Calculated properties

Formula & Symmetry & expt. & Functional & Result \\
\hline
BiCuTe2 & R3m & - & hybrid DFT (HSE06) & calculated lowest direct bandgap 0.85 eV; volumetric mass density 7.23 g/cm3; energy relative to the most stable decomposition products 26 meV per atom \\
hexagonal ScNb$_3$Se$_6$ & #182 & - & r2SCAN+rVV10 & calculated lowest direct bandgap 0.70 eV \\
Ga4Al2P4S3 & Cmc21 & - & hybrid DFT (HSE06) & calculated lowest direct bandgap 3.04 eV; calculated E$_g$^SOC 2.99 eV; volumetric mass density 3.31 g/cm3; energy relative to the most stable decomposition products 36 meV per atom \\
rhombohedral TlTaO$_3$ & #148 & - & hybrid DFT (HSE06) & calculated lowest direct bandgap 4.81 eV; volumetric mass density 6.99 g/cm3 \\
U₂PdS₄ & Fdd2, No. 43 & - & hybrid DFT (HSE06) & calculated lowest direct bandgap 1.11 eV \\
InVO4 & Cmcm & - & r2SCAN+U & calculated lowest direct bandgap 3.62 eV \\
rhombohedral Cu$_6$Cd$_3$Sb$_4$S$_{12}$ & #146 & - & hybrid DFT (HSE06) & calculated lowest direct bandgap 1.57 eV; volumetric mass density 4.78 g/cm3; energy relative to the most stable decomposition products 8 meV per atom \\
orthorhombic Tl$_2$Mg$_3$Te$_4$ & #72 & - & r2SCAN+rVV10 & calculated lowest direct bandgap 1.90 eV \\
Mg5HgS6 & C2/c & - & hybrid DFT (HSE06) & calculated lowest direct bandgap 2.28 eV \\
Rb5SnP3 & Pnma & - & r2SCANh & calculated lowest direct bandgap 1.41 eV; volumetric mass density 3.22 g/cm3; energy relative to the most stable decomposition products 12 meV per atom \\
orthorhombic CdTiO$_3$ & #33 & CdTiO3 (orthorhombic, Pnma): density = 6.5 g/cm³ (298 K); CdTiO3 (phase not stated): band gap = 2.8 eV; CdTiO3 (Pnma): band gap = 2.8 eV (powder, diffuse reflectance) & r2SCANh & calculated lowest direct bandgap 3.73 eV; calculated E$_g$^SOC 3.73 eV; volumetric mass density 6.33 g/cm3; energy relative to the most stable decomposition products 27 meV per atom \\
orthorhombic PbAs$_2$Te$_4$ & #62 & - & hybrid DFT (HSE06) & calculated lowest direct bandgap 0.55 eV \\
cyclodecasulfur (S) & C2/c & S (S8 molecular solid, Fddd): density = 2.07 g/cm³ (298 K) & HSE06+D3 & calculated lowest direct bandgap 3.20 eV; volumetric mass density 2.16 g/cm3; energy relative to the most stable decomposition products 27 meV per atom \\
monoclinic In$_2$Te$_3$Se$_2$ & #8 & - & hybrid DFT (HSE06) & calculated lowest direct bandgap 2.02 eV; calculated E$_g$^SOC 1.74 eV \\
NaAsSeS & Pm & - & hybrid DFT (HSE06) & calculated lowest direct bandgap 0.68 eV \\
tetragonal Re$_2$SiP$_2$ & #116 & - & hybrid DFT (HSE06) & calculated lowest direct bandgap 1.08 eV \\
tetragonal CaCoN & #131 & - & hybrid DFT (HSE06) & calculated lowest direct bandgap 0.74 eV \\
BiRuIrTeSeS & P21 & - & hybrid DFT (HSE06) & calculated lowest direct bandgap 1.40 eV \\
trigonal BaAgCuGeTe$_4$ & #144 & - & hybrid DFT (HSE06) & calculated lowest direct bandgap 1.35 eV \\
monoclinic ordered Sn$_{0.5}$Ge$_{0.5}$Te & #8 & - & r2SCANh & calculated lowest direct bandgap 0.95 eV; volumetric mass density 6.06 g/cm3; energy relative to the most stable decomposition products 33 meV per atom \\
chalcopyrite BeSnP$_2$ & - & - & hybrid DFT (HSE06) & calculated lowest direct bandgap 1.74 eV; calculated E$_g$^SOC 1.60 eV; volumetric mass density 4.00 g/cm3; energy relative to the most stable decomposition products 14 meV per atom \\
La3AlO6 & Cmc21 & - & hybrid DFT (HSE06) & calculated lowest direct bandgap 5.89 eV; volumetric mass density 5.79 g/cm3; energy relative to the most stable decomposition products 20 meV per atom \\
rhombohedral KYTe$_2$ & #166 & - & hybrid DFT (HSE06) & calculated lowest direct bandgap 3.04 eV \\
orthorhombic AlO(OH) & #31 & - & hybrid DFT (HSE06) & calculated lowest direct bandgap 7.86 eV \\